CoZnGe in Cmce / r2SCAN / V/N 14.4 Å3/atom
CaHgHf2O6 in Pmn21 / r2SCANh / V/N 12.8 Å3/atom
HgS in P6_3/mmc / PBE / V/N 21.9 Å3/atom; vs measured: HgS (F-43m): volume 25.05 Å³/atom (diffraction)
PaHfN2 in R-3m / r2SCAN / V/N 13.2 Å3/atom
Ti3W3P2 in Fmm2 / PBE / V/N 14.9 Å3/atom
Mn2O3 in C2/m / r2SCAN+rVV10 / V/N 10.5 Å3/atom; vs measured: Mn2O3 (Ia-3): volume 10.44 Å³/atom (diffraction)
CsMnO2 in I-42d / r2SCAN+U / V/N 18.9 Å3/atom
Li2CdAl2Te5 in C2 / HSEsol / V/N 30.0 Å3/atom
Lu2MgSe4 in P4_122 / r2SCAN+rVV10 / V/N 24.7 Å3/atom
CaIn2Bi2 in P6_3/mmc / PBE / V/N 35.5 Å3/atom
Sr(OH)2·H2O in Pm / r2SCAN+rVV10 / V/N 9.5 Å3/atom
ScNi2Ga in Pnma / PBE / V/N 14.8 Å3/atom; vs measured: ScNi2Ga (Fm-3m): volume 13.67 Å³/atom (diffraction)
AgNiCoF6 in P4_2/m / r2SCAN+U / V/N 12.8 Å3/atom
NiPdGe2 in P2_1/m / r2SCAN / V/N 14.8 Å3/atom
HoRuGe in Pnma / PBE / V/N 18.7 Å3/atom
KI in P6_3/mmc / r2SCAN+rVV10 / V/N 53.8 Å3/atom; vs measured: KI (Fm-3m): volume 44.09 Å³/atom (diffraction)
U3Be2 in P6/mmm / r2SCAN / V/N 15.3 Å3/atom
Ag2BeI4 in I-42m / r2SCAN+rVV10 / V/N 33.0 Å3/atom
Al2Si4O11 in C2/m / PBE / V/N 14.9 Å3/atom; vs measured: Al2Si4O11 (P-1): volume 13.02 Å³/atom (diffraction)
YPd3B in Pm-3m / r2SCAN / V/N 15.8 Å3/atom
Cr2W5O13 in P-1 / r2SCAN+U / V/N 11.3 Å3/atom
Th3Ni2PdIn3 in P-62m, spin polarisation off / r2SCAN / V/N 22.1 Å3/atom
MgFeGa2 in Pnma / r2SCAN / V/N 15.8 Å3/atom
PrRe2Si2 in Imma / PBE / V/N 18.4 Å3/atom
Mn3Co2Si3 in P63/mcm / r2SCAN+rVV10 / V/N 11.8 Å3/atom
LaZrPN4 in Cmcm / r2SCAN+rVV10 / V/N 12.8 Å3/atom
Y3O3BrCl2 in Pmmn / r2SCAN / V/N 19.0 Å3/atom
BiBr3 in Pnma / r2SCAN+rVV10 / V/N 31.5 Å3/atom; vs measured: BiBr3 (C2/m): volume 36.37 Å³/atom (diffraction)
TlIn3Te6 in Pm / r2SCAN / V/N 51.2 Å3/atom
Os2MnAl in Fm-3m / r2SCAN / V/N 13.2 Å3/atom
TeCl in C2/m / r2SCAN+D4 / V/N 30.0 Å3/atom
MgAc2ZrO6 in C2/m / r2SCAN / V/N 13.8 Å3/atom